{"compound": "Ta₂AgLaO₇", "space_group": "#119", "system": "uniaxially strained by -1% along [110]", "method": "DFT (PBEsol)", "mean electron mass [m_e]": 0.50}
{"compound": "low quartz (silicon(IV) oxide)", "system": "under biaxial strain of -2% in the (0001) plane", "experimental value": "unstrained SiO2 (P42/mnm): optical gap 8.75 eV (single crystal, 290 K, optical absorption threshold)", "method": "DFT (PBE)", "calculated smallest direct gap [eV]": 6.042}
{"compound": "ordered MoS₁.₂₅Se₀.₇₅", "space_group": "#8", "system": "(100) biaxial strain, ε∥ = -3.6%, ε⊥ = 0", "method": "PET-MAD-S 1.6+D3(BJ) (machine-learned potential)", "energy relative to the unstrained cell [meV/atom]": 41.22, "mean in-plane stress, positive in tension [GPa]": -10.24}
{"compound": "CaF2-type cobalt disilicide", "experimental value": "Young's modulus 160 GPa, C11 225 GPa (single crystal, 298 K, ultrasonic), C12 138 GPa (single crystal, 298 K, ultrasonic), C44 84 GPa (single crystal, 298 K, ultrasonic)", "method": "MACE-MPA-0 (machine-learned potential)", "shear modulus (Hill average) [GPa]": 72.91, "Young's modulus (Hill average) [GPa]": 194.3, "elastic constant C11 [GPa]": 240.9, "elastic constant C12 [GPa]": 169.9, "elastic constant C44 [GPa]": 117.6}
{"compound": "tin(IV) oxide", "space_group": "#154", "experimental value": "SnO2 (phase not stated): band gap 3.5 eV (approximate value, undoped n-type)", "method": "DFT-LDA", "calculated band gap [eV]": 1.9}
{"compound": "TiZr₂HfO₈", "space_group": "#121", "system": "uniaxial strain ∥ [001]: +1.6%, transverse dimensions constant", "method": "r2SCAN meta-GGA", "mean electron mass [m_e]": 2.98}
{"compound": "Hf₂SrPbO₆", "space_group": "#225", "method": "SevenNet-l3i5+D3(BJ) (machine-learned potential)", "lowest optical phonon at the zone centre (negative if imaginary) [cm⁻¹]": -159.2}
{"compound": "SnTiBa₂O₆", "space_group": "#123", "system": "uniaxially strained by +1% along [001]", "method": "DFT (PBE)", "volume [Å³/atom]": 14}
{"compound": "PtLaSb", "space_group": "#216", "method": "WC", "mean electron mass [m_e]": 0.04}
{"compound": "ordered Sb₂Se₂.₅S₀.₅", "system": "two-dimensional crystal, +1.6% in-plane uniaxial strain perpendicular to the shortest lattice vector, other dimensions fixed", "method": "PBE0@PBE", "calculated smallest direct gap [eV]": 2.288}
{"compound": "AlRbPBr", "space_group": "#9", "method": "DFT (PBEsol)", "shortest distance from Rb to its first shell of neighbours [Å]": 3.492, "longest distance from Rb to its first shell of neighbours [Å]": 3.845}
{"compound": "NiPtCoFe", "space_group": "#47", "experimental value": "NiPtCoFe (alloy, Fm-3m): saturation moment per atom 1.452 μB (50 K, isothermal magnetization)", "method": "DFT (PBEsol)", "net moment [μB/atom]": 1.4}
{"compound": "tungsten(IV) sulfide", "space_group": "#194", "system": "under biaxial strain of -0.8% in the (0001) plane", "method": "GFN1-xTB (tight binding)", "energy relative to the unstrained cell [meV/atom]": 1.666, "mean in-plane stress, positive in tension [GPa]": -1.970}
{"compound": "SnGe₅", "space_group": "#156", "system": "under an applied pressure of 1.5 GPa", "method": "GFN1-xTB (tight binding)", "volume [Å³/atom]": 25}
{"compound": "In₆IrSi₂O₈", "space_group": "#225", "system": "under biaxial strain of -3.6% in the (001) plane", "method": "DFT (PBE)", "energy relative to the unstrained cell [meV/atom]": 15.21, "mean in-plane stress, positive in tension [GPa]": -4.338}
{"compound": "Ga₄Sb₃Bi", "space_group": "#1", "system": "Cm-type order, 42% pairs of dissimilar atoms", "method": "PET-OMat-S+D3(BJ) (machine-learned potential)", "volume [Å³/atom]": 30}
{"compound": "Hf3Sn", "space_group": "Fm-3m", "method": "DFT (PBE)", "lowest optical phonon at the zone centre (negative if imaginary) [cm⁻¹]": 84.74}
{"compound": "WO3", "space_group": "Pm-3m", "experimental value": "WO3 (P21/c): volume 13.24 Å³/atom (diffraction)", "method": "r2SCAN meta-GGA", "volume [Å³/atom]": 14}
{"compound": "MoTiS₄", "space_group": "#187", "system": "under an applied pressure of 2 GPa", "method": "PBE+D3(BJ)", "volume [Å³/atom]": 17}
{"compound": "HfBaO₂", "space_group": "#160", "method": "DFT (PBEsol)", "energy of formation [eV/atom]": -2.4}
{"compound": "Ga₃P₂As", "space_group": "#44", "system": "lattice fixed to that of In₃P₂As", "method": "GFN1-xTB (tight binding)", "shear modulus (Hill average) [GPa]": 26.18, "Young's modulus (Hill average) [GPa]": 59.86, "Poisson's ratio (Hill average)": 0.143, "longitudinal speed of sound in a polycrystal [km/s]": 4.211, "transverse speed of sound in a polycrystal [km/s]": 2.717, "elastic Debye temperature [K]": 296.0}
{"compound": "TaWCN", "space_group": "Pmm2", "system": "+3% uniaxial strain along [001], other dimensions held", "method": "rev-vdW-DF2", "calculated band gap [eV]": 0.0}
{"compound": "AgLiCl₂", "space_group": "#123", "method": "DFT (PBE)", "energy of formation [eV/atom]": -1.1}
{"compound": "Gd₂AgGe₂", "space_group": "#127", "method": "PET-OMat-S (machine-learned potential)", "energy of formation [eV/atom]": -0.7}
{"compound": "TiHfSr₂O₆", "space_group": "#87", "method": "DFT-LDA", "energy of formation [eV/atom]": -3.6}
{"compound": "GaScO₃", "space_group": "#155", "system": "under biaxial strain of +2.4% in the (0001) plane", "method": "SevenNet-l3i5 (machine-learned potential)", "volume [Å³/atom]": 11}
{"compound": "In3NPAs", "space_group": "P3m1", "system": "+1.5% uniaxial strain along [0001], other dimensions held", "method": "DFT (PBEsol)", "density of states within about 0.2 eV of the Fermi level [states/eV per atom]": 0.135}
{"compound": "Fe", "space_group": "Fm-3m", "experimental value": "volume 11.58 Å³/atom (diffraction)", "method": "DFT (PBEsol)", "remark": "doubtful", "volume [Å³/atom]": 10}
{"compound": "ZrTi₂S₃Se₃", "space_group": "#156", "method": "PBE+D3(BJ)", "energy of formation [eV/atom]": -1.3}
{"compound": "AlGaBN₃", "space_group": "#156", "system": "under an applied pressure of 1.5 GPa", "method": "HSE06@PBE", "calculated band gap [eV]": 4.6}
{"compound": "Cd₃SSeTe", "space_group": "#8", "method": "PET-OMAD-S+D3(BJ) (machine-learned potential)", "shear modulus (Hill average) [GPa]": 13.38, "Young's modulus (Hill average) [GPa]": 37.05}
{"compound": "cubic germanium(II) telluride", "space_group": "#225", "experimental value": "a = 6.01 Å (rocksalt), density 6.14 g/cm³ (halite)", "method": "DFT (PBEsol)", "lattice constant a [Å]": 5.902, "density [g/cm³]": 6.468, "mean distance to the nearest neighbour [Å]": 2.951}